Calculated properties

We ran SevenNet-l3i5 (machine-learned potential) on Au (space group Fm-3m) and found that its volume per atom is 18.1 Å3/atom. In the lab, it shows a volume of 16.96 Å³/atom (diffraction).

We ran rev-vdW-DF2 on a (100)-cut slab of WTa (thickness of about 11 Å, with substitution of the outermost W by Al) and found that its work function φ is 3.77 eV.

When the (010) surface plane of orthorhombic Ta2O5 (space group Pmmn, No. 59) (13.1 Å thick) is calculated with r2SCAN, the calculated minimum vertical band gap is 2.631 eV. Experiment gives bulk Ta2O5 (Amm2) a band gap of 4.0 eV (powder, diffuse reflectance).

We ran MACE-MPA-0 (machine-learned potential) on a neutral sulfur vacancy defect in tetragonal Zn2SSe (space group P-4m2, No. 115) (-1% biaxial (001) strain, 32-atom supercell, elemental reference states) and found that its defect formation enthalpy ΔH_f is 3.60 eV.

When the (110) surface plane of GaP (7.7 Å thick) is calculated with PBEsol, the VBM depth below vacuum is 5.35 eV. When it is measured, the ionisation energy is 6.01 eV ((110) face).

We ran r2SCAN on the (110) surface plane of fluorite-type In2Au (6.9 Å thick) (remark: doubtful) and found that its electronic density of states near the Fermi level (within about 0.2 eV) is 0.395 states/eV per atom.

We ran PBE on the (10-10) surface of Sc2AlN3 (space group P-3m1) (10.7 Å film) and found that its calculated band gap E_g is 0.96 eV.

When the (010) surface plane of alpha-SnS (8.1 Å thick) is calculated with LDA (remark: doubtful: it includes the strain energy of another functional's geometry), the surface energy is 0.51 J/m^2.

When 1T-TiSSe (space group P3m1) is calculated with LDA, the heat of formation is -1.32 eV per atom.

We ran LDA on Li substituting for Mg in MgPd5P (space group P4/mmm) (1 in 4) and found that its electronic density of states near the Fermi level (within about 0.4 eV) is 0.383 states/eV per atom.

When orthorhombic Zn3MgO4 (space group Amm2, No. 38) is calculated with MACE-MPA-0 (machine-learned potential), the volume per atom is 12.9 Å3/atom.

When monoclinic Sn2Hf2S3Te4Se (space group Pm, No. 6) is calculated with PBE+D3(BJ), the electronic density of states near the Fermi level (within about 0.4 eV) is 0.303 states/eV per atom and the mixing energy relative to Hf2Sn2S3Se5 and Hf2Sn2S3Te5 in the Pm structure is -12.42 meV per atom.

When tetragonal Fe2CsSiAs (space group I4mm, No. 107) is calculated with PBE, the electronic density of states near the Fermi level (within about 0.2 eV) is 0.791 states/eV per atom, the spin polarization ratio near the Fermi energy is -67.74 % and the maximum atom-resolved spin moment is 1.428 Bohr magnetons.

We ran PBE+D3(BJ) on the (110) surface plane of AlAs (4.1 Å thick) and found that its calculated band gap E_g is 1.82 eV. In the lab, bulk AlAs (F-43m) shows a band gap of 2.16 eV (approximate).

We ran PBEsol on nitrogen substituting for oxygen (site 2 of 4) in orthorhombic TaLaO4 (space group Cmc2_1, No. 36) (substitution level 1/16) and found that its a-axis length is 3.922 Å, its b-axis length is 14.69 Å, its c is 5.604 Å, its doped-site bond distance d_avg, averaged over the 2 nearest neighbours is 2.050 Å and its volume change per atom is -0.440 %.

When the (11-20) surface of wurtzite InAs (space group P63mc) (12.9 Å film) is calculated with HSE06, the conduction band minimum below the vacuum level is 3.97 eV. Measurements on InAs (F-43m) find an electron affinity of 4.9 eV.